DFT results

formula	space group	system	functional	result	experiment
Mg3NiO4	Pm-3m, #221	-	Meep, on r²SCAN+U with the gap of HSE06	ER of the wire-grid polarizer (WGP) at 365 nm 0.0 dB; transmittance of the wire-grid polariser at a wavelength of 365 nm 96 %	-
In4As3Te	I-42m, #121	-	r²SCAN, with independent particles	thin-film extinction coefficient (k) at λ = 193 nm 2.23; n (film, λ = 193 nm) 1.16	-
PtB	R-3m, #166	-	r²SCAN+D4	formation energy per atom -0.20 eV atom⁻¹	-
Ge2Te3	P-31m, #162	-	HSE06+D3	cell volume per atom 27.3 Å³/atom	-
Cr3SiB4	Pmmm, #47	-	PBEsol	calculated band gap 0.00 eV	-
AgCd2InSe4	I-42m, #121	temperature: 300, grain: 20	r²SCAN+rVV10	maximum directional lattice thermal conductivity at room temperature from the Boltzmann transport equation with r2SCAN 1.44 W m-1 K-1; isotope-pure κph at room temperature, averaged over directions (BTE, r2SCAN) 1.41 W m-1 K-1; 4-phonon to total scattering rate ratio for heat-carrying modes (phonon BTE, r2SCAN, 300 K) 42.6 %; mean free path above which phonons carry half of the heat at room temperature (Boltzmann transport, r²SCAN) 29.0 nm; r2SCAN phonon thermal conductivity in the a direction at room temperature from Boltzmann transport theory 1.38 W m-1 K-1; κ_lat,b (300 K, BTE, r2SCAN) 1.38 W m-1 K-1	-
barytocalcite BaCa(CO3)2	-	-	r2SCAN	cell volume per atom 13.3 Å³/atom	volume 13.32 Å³/atom (diffraction)
LiTl(CN)4	P-43m, #215	-	r2SCAN	CBM effective mass 18.94 mₑ	-